## NiAs-type vanadium monotelluride
r2SCAN+rVV10 results
density ρ: 6.58 g cm⁻³
E_hull (compound itself excluded from the hull): -61 meV atom⁻¹
cohesive energy of the solid: 4.35 eV atom⁻¹

## SrCaAgIO6 (Pc, No. 7)
DFT-HSE06 results
theoretical band gap: 2.8 eV

## CaZrSb2 (100) (Fd-3m, No. 227)
DFT-r2SCAN results
surface energy γ: 0.5 J m⁻²

## Bi2Pd3S6 (P-3m1)
DFT-HSE06 results
theoretical band gap: 0.9 eV

## W5Mo2Te14 (Ama2, No. 40)
r2SCAN+rVV10 results
enthalpy of formation: -0.1 eV atom⁻¹

## Ni3Zr8IrN8Se8 (R-3m, No. 166)
DFT-r2SCAN results
density ρ: 6.94 g cm⁻³
E_hull (compound itself excluded from the hull): 52 meV atom⁻¹
cohesive energy of the solid: 5.87 eV atom⁻¹
DOS at the Fermi level: 0.31 per eV per atom

## CsAl3Sb2Te2 (P42/mmc, No. 131)
r2SCAN+rVV10 results
enthalpy of formation: -0.6 eV atom⁻¹

## Cu3Mn2TaO6 (010) (C2/m, No. 12)
DFT-r2SCAN results
ionization potential (IP): 4.0 eV

## GeSi5 (Pbam, No. 55)
r2SCAN+rVV10 results
average volume per atom: 21 Å^3/atom

## CdThSe3 (Cmcm)
r2SCAN+rVV10 results
shear modulus μ: 29 GPa
Young's modulus: 76 GPa

## Y2Zr5O13 (P-1, No. 2)
DFT-r2SCAN results
average volume per atom: 12 Å^3/atom

## BiSc5Te4 (Immm, No. 71)
r2SCAN+rVV10 results
shear modulus μ: 35 GPa
Young's modulus: 89 GPa

## Ba4Sr4CaCd3Mo4O24 (P-1), (113) surface, against: GaAs
DFT-r2SCAN results
remark: about 1.7 eV less on a face of like energy
semilocal IP: 6.15 eV
electron affinity χ from a semilocal functional: 3.41 eV

## CaNiMnO4 (Pmc21)
r2SCAN+U results
bulk elastic modulus: 178 GPa

## thallous tungstate (P-1, No. 2)
DFT-r2SCAN results
density ρ: 8.53 g cm⁻³
cohesive energy of the solid: 5.11 eV atom⁻¹
measured: Tl2WO4 (hexagonal): density = 7.854 g/cm³

## SrB2O4 (Pbcn), N on O's site
the study of a defect (r2SCAN, against HSE06's band edges) results
energy of formation of the defect with the Fermi energy at the gap centre, in the growth limit that favours it: 1.97 eV

## Cs2SiSb2 (C2/c)
the study of doping limits (r2SCAN+rVV10, against HSE06's band edges) results
p-type doping limit above the VBM: -0.70 eV
upper limit of the Fermi level under n-type doping, measured down from the CBM: -0.38 eV

## GeAs2Se4 (P42/m, No. 84)
DFT-HSE06 results
theoretical band gap: 2.3 eV

## 2H-tantalum disulphide, nonmagnetic calculation
r2SCAN+rVV10 results
average volume per atom: 20 Å^3/atom
measured: TaS2 (P63/mmc): volume = 19.18 Å³/atom (diffraction)

## In34GaBi33O (P1, No. 1)
DFT-r2SCAN results
shear modulus μ: 13 GPa
Young's modulus: 33 GPa

## MnAl3Cr4O12 (P-1, No. 2), ion: Cu, by: interstitial, directions: 1
r2SCAN+U (on a learned potential's structures, which DFT didn't relax again where its forces were small, with any size correction from that potential's own relaxations) results
lowest energy barrier for long-range migration of interstitial Cu: 2.62 eV

## Pd5Tl3 (010) (C2/c, No. 15)
DFT-r2SCAN results
surface energy γ: 1.0 J m⁻²

## Cu4SnSiTe6 (P1, No. 1)
the study of doping limits (r2SCAN+rVV10, against HSE06's band edges) results
p-type doping limit above the VBM: -0.62 eV
upper limit of the Fermi level under n-type doping, measured down from the CBM: 0.18 eV

## TlAgMgHgSe4 (I-4)
DFT-r2SCAN results
density ρ: 6.20 g cm⁻³
E_hull (compound itself excluded from the hull): 19 meV atom⁻¹
cohesive energy of the solid: 2.70 eV atom⁻¹

## ReCo3Al4 (R-3m, No. 166)
DFT-r2SCAN results
bulk elastic modulus: 201 GPa

## BaSi4O9 (Ama2)
DFT-r2SCAN results
average volume per atom: 15 Å^3/atom

## Hg2Mo3I8 (P-1, No. 2)
vdW-DF3-opt2 results
magnetic moment: 0.0 μB/atom

## trititanium pentaoxide (Cmcm, No. 63)
DFT-r2SCAN results
enthalpy of formation: -3.2 eV atom⁻¹
measured: Ti3O5 (monoclinic, C2/m): formation enthalpy = -2459.1 kJ/mol (298 K)

## Na7EuBe8SiO4(AsO4)7 (P1, No. 1)
DFT-HSE06 results
theoretical band gap: 2.3 eV

## K3AuO2 (R-3c)
DFT-r2SCAN results
magnetic moment: 0.0 μB/atom

## Sr3Ca2V3O13 (P-1, No. 2)
r2SCAN+U results
shear modulus μ: 32 GPa
Young's modulus: 84 GPa

## TbCu2Tl (Fm-3m, No. 225)
DFT-PBEsol results
average volume per atom: 18 Å^3/atom